{"formula": "Na₂AgCuO₄", "sg": "Pm", "case": "neutral Cu_Ag center, under +0.5% of biaxial strain in the (100) plane (on the ordered crystal's own axes), 32-atom cell", "xc": "PBE", "mean outward shift of the defect site's first shell of neighbours [Å]": -0.145, "largest shift of a host atom [Å]": 0.165}
{"formula": "Ta2VC3", "sg": "P-3m1", "xc": "PET-OMat-S (machine-learned potential)", "elastic constant C44 [GPa]": 216.4}
{"formula": "In₃Te₄", "sg": "Fd-3m", "case": "neutral Cᵢ center, 28-atom cell", "xc": "r2SCAN", "remark": "doubtful: the cells may differ in a second way, such as a distortion that only some of them made, so their differences needn't come from the stated change", "largest shift of a host atom [Å]": 2.699}
{"formula": "ordered Hf₀.₅Zr₀.₅C", "sg": "R-3m", "case": "(10-10) facet, 4.7 Å film", "xc": "MACE-MPA-0 (machine-learned potential)", "surface energy [J/m2]": 3.57}
{"formula": "NiAs-type iron telluride", "case": "(11-20) facet, 4.0 Å film", "xc": "r2SCAN", "density of states within about 0.4 eV of the Fermi level [states/eV per atom]": 0.908, "spin polarisation near the Fermi level [%]": -12.55, "largest spin moment on one atom [μB]": 2.980}
{"formula": "GeSi₂N₄", "sg": "Pm", "case": "neutral Va_N center (site 5 of 8), 28-atom cell", "xc": "PBEsol", "remark": "doubtful", "net spin moment of the cell [μB]": 0.204, "largest spin moment on one atom [μB]": 0.043}
{"formula": "B1 lithium bromide", "xc": "PET-OMat-S (machine-learned potential)", "volume [Å³/atom]": 20.9, "measured": "volume = 20.81 Å³/atom (diffraction)"}
{"formula": "antifluorite magnesium stannide", "case": "(110) facet, 9.5 Å film", "xc": "LDA", "remark": "doubtful: it includes the strain energy of another functional's geometry", "surface energy [J/m2]": 0.69}
{"formula": "ordered Mg₀.₄Cd₀.₂Zn₀.₄O", "sg": "R3m", "xc": "HSE06@PBE", "calculated widest gap near the Fermi level [eV]": 2.200, "calculated gap between filled and empty levels [eV]": 2.200}
{"formula": "titanium dioxide", "sg": "Pnma", "case": "(001) facet, 4.5 Å film", "xc": "MACE-MPA-0 (machine-learned potential)", "remark": "doubtful", "surface energy [J/m2]": 0.86, "measured": "TiO2 (rutile, P42/mnm): mean surface energy = 2.2 J/m² (surface enthalpy)"}
{"formula": "ordered W₀.₅Mo₀.₅Ge₀.₅Si₁.₅", "sg": "Amm2", "xc": "r2SCAN", "formation energy [eV/atom]": -0.27}
{"formula": "Hf₂VRe₃", "sg": "P6₃/mmc", "xc": "SevenNet-l3i5 (machine-learned potential)", "volume [Å³/atom]": 17.2}
{"formula": "AlB₃N₂P₂", "sg": "Cm", "case": "2D sheet, 2 layers", "xc": "HSE06@PBE", "remark": "doubtful", "ionization energy [eV]": 5.96}
{"formula": "WAl5", "sg": "P6322", "xc": "PBE", "lattice constant a [Å]": 4.909, "lattice constant c [Å]": 8.890, "density [g/cm³]": 5.705, "mean distance to the nearest neighbour [Å]": 2.756, "shortest distance between two atoms [Å]": 2.753, "measured": "WAl5 (δ, hexagonal MoAl5-type): density = 5.71 g/cm³ (X-ray)"}
{"formula": "HfTiS2Se2", "sg": "P2/m", "xc": "PBE+D3(BJ)", "density of states within about 0.4 eV of the Fermi level [states/eV per atom]": 0.211}
{"formula": "AlCu", "sg": "R-3m", "xc": "MACE-MPA-0 (machine-learned potential)", "volume [Å³/atom]": 13.7, "measured": "AlCu (C2/m): volume = 14.03 Å³/atom (diffraction)"}
{"formula": "half-Heusler HfPdSn", "case": "neutral Pd_Sn center, 24-atom cell, from the pure elements", "xc": "PBE", "remark": "doubtful: it includes the strain energy of another functional's geometry", "formation energy [eV]": 1.90}
{"formula": "B1 niobium carbide", "case": "(001) facet, 11.1 Å film", "xc": "PBE", "work function [eV]": 3.68, "measured": "NbC (Fm-3m): work function = 3.8 eV"}
{"formula": "α-germanium", "case": "(001) facet, 13.0 Å film, hydrogen-capped", "xc": "PBE", "distance between the film's outermost nuclei other than H [Å]": 11.39, "shortest distance between two atoms other than H [Å]": 2.472}
{"formula": "HfSnO₄", "sg": "Cmmm", "case": "(100) facet, 13.5 Å film", "xc": "MS2", "remark": "doubtful: it includes the strain energy of another functional's geometry", "surface energy [J/m2]": 1.11}
{"formula": "B2 ScRu", "sg": "Pm-3m", "xc": "PET-MAD-S 1.6 (machine-learned potential)", "volume [Å³/atom]": 16.3, "measured": "volume = 16.43 Å³/atom (diffraction)"}
{"formula": "TaMo₃Se₈", "case": "neutral Va_Se center (site 4 of 4) in a sheet, 36-atom cell", "xc": "PBEsol", "density of states within about 0.4 eV of the Fermi level [states/eV per atom]": 0.423}
{"formula": "BaNCSCl", "sg": "P2₁/m", "case": "(010) facet, 9.2 Å film", "xc": "PBEsol", "mean distance to the nearest neighbour [Å]": 1.953, "distance between the film's outermost nuclei [Å]": 7.592, "shortest distance between two atoms [Å]": 1.181}
{"formula": "SnGeS2", "sg": "P21/m", "case": "sheet, 2 layers", "xc": "rev-vdW-DF2", "ionization energy [eV]": 4.95}
{"formula": "ruthenium", "sg": "Fm-3m", "case": "neutral Oᵢ center, 27-atom cell", "xc": "PBE", "density of states within about 0.4 eV of the Fermi level [states/eV per atom]": 1.022}
{"formula": "hexagonal sodium bismuthide", "sg": "P6₃/mmc", "case": "(0001) facet, 14.4 Å film", "xc": "PBEsol", "electron affinity [eV]": 2.80}
{"formula": "HfNi2Si2", "sg": "I4/mmm", "case": "(100) surface, 5.6 Å film", "xc": "r2SCAN", "density of states within about 0.2 eV of the Fermi level [states/eV per atom]": 0.688}
{"formula": "CoNi₂", "sg": "P-3m1", "case": "(0001) facet, 18.0 Å film", "xc": "r2SCAN", "density of states within about 0.2 eV of the Fermi level [states/eV per atom]": 0.976, "spin polarisation near the Fermi level [%]": -71.21, "largest spin moment on one atom [μB]": 1.910}
{"formula": "WGeSi", "sg": "I4mm", "xc": "PBE", "density of states within about 0.2 eV of the Fermi level [states/eV per atom]": 0.177, "mean Fermi velocity [10⁵ m/s]": 4.777, "shear modulus (Hill average) [GPa]": 155.6, "Young's modulus (Hill average) [GPa]": 369.1, "elastic constant C11 [GPa]": 359.2, "elastic constant C12 [GPa]": 125.2}
{"formula": "Ag2SbPS6", "sg": "Cm", "xc": "r2SCAN", "remark": "doubtful", "mean electron effective mass [m_e]": 0.87}
{"formula": "TaGeSi", "sg": "P3₂12", "case": "(0001) facet, 11.1 Å film", "xc": "r2SCAN", "density of states within about 0.2 eV of the Fermi level [states/eV per atom]": 0.636}
{"formula": "In₂CS", "sg": "R3m", "case": "(11-20) facet, 7.7 Å film", "xc": "HSE06", "calculated smallest direct gap [eV]": 1.258}